First-principles data

BaCa15Sr2 (C2/m, #12) was studied in r2SCAN meta-GGA, where its ΔEf equals 0.0 eV atom⁻¹.
Within DFT (PBEsol), LaP3O9 (C2221) is found to have a ΔEf of -2.5 eV atom⁻¹.
A nanosheet of BiSb3Se6 was studied in PET-OMat-S+D3(BJ) (machine-learned potential), where its ΔEf equals -0.2 eV atom⁻¹.
Within MACE-MPA-0 (machine-learned potential), Cu3In2O6Y (C2/m, #12) is found to have a ΔEf of -1.7 eV atom⁻¹.
CoSn2 (I4/mcm) was studied in MACE-MPA-0 (machine-learned potential), where its ΔEf equals -0.1 eV atom⁻¹.
Measurements on AgInSe2 (I-42d) find a formation enthalpy of -241.8 kJ/mol. Within PBE+D3(BJ), AgInSe2 (P3m1, #156) (remark: doubtful: it includes the strain energy of another functional's geometry) is found to have a ΔEf of -0.3 eV atom⁻¹.
AgAl (R-3m, #166) was studied in PET-MAD-S 1.6 (machine-learned potential), where its ΔEf equals 0.0 eV atom⁻¹.
A nanosheet of Hf3Se5Te (Cm, #8) (1-layer slab) was studied in PBE+D3(BJ), where its ΔEf equals -1.1 eV atom⁻¹.
Ti2VCN2 (P3m1) was studied in SevenNet-l3i5 (machine-learned potential), where its ΔEf equals -1.3 eV atom⁻¹.
Within DFT-LDA, Mo3ReS5Se2Te (Pm, #6) (remark: doubtful: it includes the strain energy of another functional's geometry) is found to have a ΔEf of -0.7 eV atom⁻¹.
Within MACE-MPA-0 (machine-learned potential), a nanosheet of CdI2-type Br2Fe (P-3m1, #164) (1-layer slab) (remark: doubtful: it includes the strain energy of another functional's geometry) is found to have a ΔEf of -0.6 eV atom⁻¹.
Within DFT (PBEsol), Co2IrNi4PtSi8 (Pm, #6) (remark: doubtful: it includes the strain energy of another functional's geometry) is found to have a ΔEf of -0.6 eV atom⁻¹.
Within DFT (PBE), PtSn4 (Ccce) (remark: doubtful: it includes the strain energy of another functional's geometry) is found to have a ΔEf of -0.3 eV atom⁻¹.
As measured, LiO3Ta (rhombohedral, R3c) has a formation enthalpy of -1416 kJ/mol (powder, 298 K, oxide melt solution calorimetry with thermochemical cycle). LiO3Ta (C2/m, #12) was studied in DFT (PBE), where its ΔEf equals -2.7 eV atom⁻¹.
Ga2InN3 (Cmc21, #36) was studied in PET-OMat-S (machine-learned potential), where its ΔEf equals -0.3 eV atom⁻¹.
Measurements on O4PbW (I41/a) find a formation enthalpy of -1121 kJ/mol (298 K, Kubaschewski's thermochemical tables). Within DFT (PBEsol), scheelite-type O4PbW is found to have a ΔEf of -1.9 eV atom⁻¹.